Computed values

According to hybrid DFT (HSE06), the InAlAs2 (11-20) surface (P3m1) (4.1 Å film) has a calculated band gap of 2.6 eV.

According to DFT-PBEsol, the B19 MoRh (100) surface (13.1 Å film) has a calculated band gap of 0.0 eV. When bulk MoRh (phase not stated) is measured, the band gap is 0 eV (a metal, no gap).

According to hybrid DFT (HSE06), Ti3NSe (Cmcm) has a calculated band gap of 0.0 eV.

At the hybrid DFT (HSE06) level, a (001)-cut slab of Y2PtSi (about 7 Å thick (on the ordered crystal's own axes)) shows a calculated band gap of 0.0 eV.

At the hybrid DFT (HSE06) level, the (110) surface of TiNbWAl (F-43m) (4.5 Å film) shows a calculated band gap of 0.0 eV.

According to DFT-PBEsol, Ru5PtAg4Cu4 (P-1) has a calculated band gap of 0.0 eV.

At the hybrid DFT (HSE06) level, Ti3FeIr2 (P4/mmm) shows a calculated band gap of 0.0 eV.

According to DFT (r2SCAN), the BaAgAlH6 (110) surface (F-43m) (10.8 Å film) has a calculated band gap of 1.0 eV.

According to hybrid DFT (HSE06), the HgZnO2 (11-20) surface (R-3m) (4.8 Å film) has a calculated band gap of 2.8 eV.

According to HISS, the Sr2CaBN3 (110) surface (P4/mmm) (7.8 Å film) has a calculated band gap of 2.1 eV.

At the hybrid DFT (HSE06) level, the ZrPd3 (100) surface (I4/mmm) (5.9 Å film) shows a calculated band gap of 0.0 eV.

According to B3PW91, CuAg3Zn2Si2Te8 (C2) has a calculated band gap of 1.3 eV.

According to HISS, the BeAg2SnS4 (100) surface (I-4) (5.6 Å film) has a calculated band gap of 3.2 eV.

According to HSEsol, the (100) surface of Ga2AlSb3 (Cmc21) (19.4 Å film) has a calculated band gap of 1.2 eV.

At the DFT (LDA) level, the Cu8Se (100) surface (I4/mmm) (3.9 Å film) shows a calculated band gap of 0.0 eV.

According to r²SCAN+SOC, the BaPdO3 (100) surface (C2/m) (9.7 Å film) has a calculated band gap of 1.8 eV.

According to hybrid DFT (HSE06), KNaZnCdBiSb (Cm) has a calculated band gap of 0.0 eV.

At the hybrid DFT (HSE06) level, a (0001) film of MoRu2 (about 13 Å thick, with Ni for the outermost Ru) shows a calculated band gap of 0.0 eV.

At the hybrid DFT (HSE06) level, the MnNi5Zn6 (001) surface (Immm) (5.6 Å film) shows a calculated band gap of 0.0 eV.

At the hybrid DFT (HSE06) level, Sc3InGa4O12 (C2/m) shows a calculated band gap of 4.4 eV.

According to HISS, YIn6 (P4/nbm) has a calculated band gap of 0.0 eV.

At the DFT (LDA) level, the AlB2 (10-11) surface (P6/mmm) (6.1 Å film) shows a calculated band gap of 0.0 eV.

According to DFT (r2SCAN), the YPtP (11-20) surface (P-6m2) (10.2 Å film) has a calculated band gap of 0.0 eV.

At the hybrid DFT (HSE06) level, BaCoO3 (Cmcm) shows a calculated band gap of 2.3 eV.

According to HISS, the orthorhombic GdCrO3 (001) surface (10.5 Å film) (remark: not the ground state) has a calculated band gap of 4.4 eV. When bulk GdCrO3 (Pnma) is measured, the band gap is 3.21 eV (powder, UV-Vis diffuse reflectance).

According to hybrid DFT (HSE06), BaSe2S (P-421m) has a calculated band gap of 2.0 eV.

At the hybrid DFT (HSE06) level, a (010)-cut slab of Au6Ag5Sn (about 9 Å thick ({11-20} on the underlying hexagonal axes), with Pd for the outermost Ag) shows a calculated band gap of 0.0 eV.

At the DFT-PBEsol level, the (10-10) surface of FeAl6Ge2 (P-62m) (17.5 Å film) shows a calculated band gap of 0.0 eV.

At the DFT (r2SCAN) level, V3Ag2 (Fmmm) shows a calculated band gap of 0.0 eV.

According to DFT-PBEsol, the Nb2MoGa2 (100) surface (P4/mbm) (6.7 Å film) has a calculated band gap of 0.0 eV.

According to N12, the MgGa2SiN4 (100) surface (I-42m) (9.1 Å film) has a calculated band gap of 0.1 eV.

According to hybrid DFT (HSE06), the Nb4Ru5Zn (101) surface (P4/mmm) (12.3 Å film) has a calculated band gap of 0.0 eV.